DFT results

We ran HSE06 hybrid DFT on GaAl4P5 (gallium aluminum phosphide) in I-4 (+1.6% biaxial strain in (001), no Poisson relaxation) and found that its calculated smallest direct gap is 2.923 eV.
When GaAl5P6 (gallium aluminum phosphide) in Pmm2 (using the GaAl5As6 cell parameters) is calculated with GLLB-SC, the calculated smallest direct gap is 3.029 eV.
When GeO6Se2 in P21/c ((100) in-plane biaxial strain of +1%) is calculated with r2SCAN meta-GGA, the static dielectric constant is 7.3.
We ran HSE06 hybrid DFT on YTiInGa intermetallic in F-43m (using the YScInGa cell parameters) and found that its density of states within about 0.2 eV of the Fermi level is 0.394 states/eV per atom, its spin polarisation near the Fermi level is 13.05 % and its largest spin moment on one atom is 1.656 μB.
We ran GGA-PBEsol on ZnNi2In intermetallic in P4/mmm and found that its formation energy is -0.16 eV per atom.
We ran optB88-vdW on Sr2Mn2SnGe (strontium manganese tin germanide) in Imma (remark: not the ground state) and found that its calculated band gap is 0.00 eV.
We ran GGA-PBEsol on CaPdF6 in Fm-3m and found that its volume is 17.6 Å³ per atom. When CaPdF6 (R-3) is measured, the volume is 14.18 Å³/atom (diffraction).
We ran GGA-PBEsol on B2NP in I-42d (at 6 gigapascals) and found that its volume is 8.3 Å³ per atom.
When Ti3Nb3Al2C4 (titanium niobium aluminum carbide) in P-3m1 is calculated with TM, the volume is 13.0 Å³ per atom.
We ran r²SCANh on Lu3InS6 (lutetium indium sulfide) in R3 (using the Y3InS6 cell parameters) and found that its calculated smallest direct gap is 3.035 eV.
When IrGa2 in Immm is calculated with MACE-MPA-0 (machine-learned potential), the elastic Debye temperature is 189.0 K.
When TaSnSe2 (tantalum tin selenide) in P-6m2 (-1.5% axial strain in the [1-100] direction) is calculated with rev-vdW-DF2, the volume is 23.9 Å³ per atom.
We ran r2SCAN meta-GGA on CoZnSn2O6 (cobalt zinc tin oxide) in R3 and found that its largest spin moment on one atom is 2.634 μB.
When Cl5Cs2ISn2 in Amm2 is calculated with r2SCAN meta-GGA (remark: without LO-TO splitting), the highest zone-center phonon frequency is 258 cm⁻¹.
We ran r2SCAN meta-GGA on Pb5CdS6 in P-3m1 and found that its formation energy is -0.69 eV per atom.
We ran TASK on Cr2Ru3Ir3 intermetallic in Fmmm (remark: doubtful) and found that its net magnetic moment is 0.29 μB per atom.
We ran HSE06 hybrid DFT on HLiSe in Cc (-1.6% axial strain in the [001] direction) and found that its longest distance from H to its first shell of neighbours is 1.467 Å and its mean transverse strain is 0.418 %.
When InLa2 intermetallic in I4/mmm is calculated with GGA-PBEsol, the volume is 29.4 Å³ per atom.
We ran GGA-PBEsol on VHfNbC3 (vanadium hafnium niobium carbide) in P-3m1 and found that its formation energy is -0.68 eV per atom.
We ran HSE06 hybrid DFT on AgK2O2Rb3Te in P-4m2 (remark: doubtful) and found that its hole mass (harmonic mean over directions) is 1.923 m_e.
When KNa2Sb (potassium sodium antimonide) in Fm-3m ((001) in-plane biaxial strain of +0.8%) is calculated with PET-MAD-S 1.6 (machine-learned potential), the energy relative to the unstrained cell is 0.358 meV/atom and the mean in-plane stress, positive in tension is 0.271 GPa.
We ran AM05 on MgRuAgSi (magnesium ruthenium silver silicide) in F-43m and found that its formation energy is -0.07 eV per atom.
We ran HSE06 hybrid DFT on SrMgNiGa intermetallic in R3m and found that its calculated band gap is 0.00 eV.
When Sc2MoGa3 intermetallic in R-3m is calculated with PET-OMAD-S (machine-learned potential), the bulk modulus is 105 GPa.